| compound | symmetry | system | theory | remark | result | measured |
|---|---|---|---|---|---|---|
| zinc-blende GaSb | - | - | DFT-LDA | - | atomic volume 28 Å³ per atom | - |
| (112̄0) ZnSiN₂ surface | P3m1 | slab thickness = 9.1 Å | revPBE+D3(BJ) | - | E_vac − E_CBM 3.9 eV | - |
| PbMgF₄ | P4/mmm | - | GGA-PBE | - | electron band mass 0.91 m₀ | - |
| TiZrNTe2 | R3m | sheet, 2 layers | r²SCAN | doubtful | E_vac − E_F 4.5 eV | - |
| Ge2Bi2Se5 | P-3m1 | sheet, 2 layers | PBE0@PBE | - | E_vac − E_CBM 4.5 eV | - |
| WSSe | R3m | nanosheet, layer count 1 | RPBE | - | calculated E_gap 1.8 eV | WSSe (R3m): optical gap 1.84 eV (film, 1 layer, photoluminescence band centre) |
| Cd₄Mg₂S₅Se | P3m1 | Au_Mg center (next to 1 S and 3 Se), sublattice concentration 1/6 | DFT-LDA | doubtful: the moment doesn't fit the electron count, so bands are partly filled on this k-mesh | total spin moment per cell 0.556 Bohr magnetons; maximum local spin moment 0.150 Bohr magnetons | - |
| Ga₂PAs | R3m | P_As⁰ center (site 1 of 2), 32-atom supercell, elemental reference states | r²SCAN | doubtful: it includes the strain energy of another functional's geometry | formation energy E_f -0.2 eV | - |